First-principles data

Within PBEsol, BaGaN (P4/nmm) (remark: without LO-TO splitting) is found to have a highest Γ-point phonon frequency of 650 cm⁻¹. BiAlO₃ (R3̄) was studied in PBEsol (remark: without LO-TO splitting), where its highest Γ-point phonon frequency equals 712 cm⁻¹. HfCrN (P4/nmm) was studied in HSE06 (remark: without LO-TO splitting), where its highest Γ-point phonon frequency equals 575 cm⁻¹. Within PBEsol, 2H-SiC (P63mc) (-4.5% uniaxial strain along [0001]) (remark: without LO-TO splitting) is found to have a highest Γ-point phonon frequency of 898 cm⁻¹. As measured, unstrained SiC (3C (zinc blende), F-43m) has a highest zone-centre phonon of 797.5 cm⁻¹ (292 K, FTIR reflectance). FeGa (P6/mmm) was studied in MACE-MPA-0 (machine-learned potential) (remark: without LO-TO splitting), where its highest Γ-point phonon frequency equals 291 cm⁻¹. Within PBEsol, KZnP (P6₃/mmc) (remark: without LO-TO splitting) is found to have a highest Γ-point phonon frequency of 327 cm⁻¹. Within PBEsol, AgNO3 (R-3c) (+1.5% shear strain between [0001] and [11-20]) (remark: without LO-TO splitting) is found to have a highest Γ-point phonon frequency of 1294 cm⁻¹. Within r2SCAN, LaNi2Ge2 (I4/mmm) (remark: without LO-TO splitting) is found to have a highest Γ-point phonon frequency of 235 cm⁻¹.